DFT results

[GFN1-xTB (tight binding)] rhombohedral Ga4 In3 P7 (space group R3m), (0001)-plane biaxial strain: -3%: atomic volume = 22.8 Å3/atom
[DFT-PBEsol] hexagonal Mo1 N1 (space group P6_3mc), 8 GPa: atomic volume = 11.2 Å3/atom
[DFT-PBEsol] SnSi5C6 (space group P3m1): atomic volume = 11.2 Å3/atom
[PBE+D4] CaAgO2 (space group Cmme): atomic volume = 13.4 Å3/atom
[optB88-vdW] rhombohedral Hg2 S1 Te1 (space group R3m): atomic volume = 32.2 Å3/atom
[PET-OMat-S (machine-learned potential)] hexagonal Ir1 Ru1 (space group P-6m2), (10-10)-plane biaxial strain: -0.5%: atomic volume = 14.0 Å3/atom
[PBE+D3] monoclinic Se (space group C2/m): atomic volume = 22.6 Å3/atom [experiment: Se (P21/c): volume 28.47 Å³/atom (173 K, diffraction)]
[SevenNet-0+D3(BJ) (machine-learned potential)] orthorhombic MgSiN2 (space group Pna2_1): atomic volume = 10.6 Å3/atom
[PBE+U] EuRhP (space group P213): atomic volume = 21.0 Å3/atom
[MACE-MPA-0 (machine-learned potential)] β-HGaO2 (space group Pmn2_1), 10 GPa: atomic volume = 7.7 Å3/atom [experiment: HGaO2 (Pnma) at ambient pressure: volume 8.21 Å³/atom (303 K, diffraction)]
[DFT-PBE] trigonal La1 O3 Y1 (space group P3m1): atomic volume = 15.2 Å3/atom
[DFT-PBE] cubic Cu1 Ni1 (space group Pm-3m): atomic volume = 11.4 Å3/atom
[DFT-PBE] Mg4SnGeSi2N8 (space group P1), +1.5% uniaxial strain along [100]: atomic volume = 12.0 Å3/atom
[PET-OMAD-S (machine-learned potential)] diamond-cubic Ge (space group Fd-3m): atomic volume = 22.8 Å3/atom [experiment: volume 22.63 Å³/atom (298 K, diffraction)]
[PBE+U] orthorhombic Gd1 Li5 O4 (space group Pmmn): atomic volume = 12.4 Å3/atom
[DFT (LDA)] trigonal As1 Cl1 Ti1 (space group P3m1): atomic volume = 19.5 Å3/atom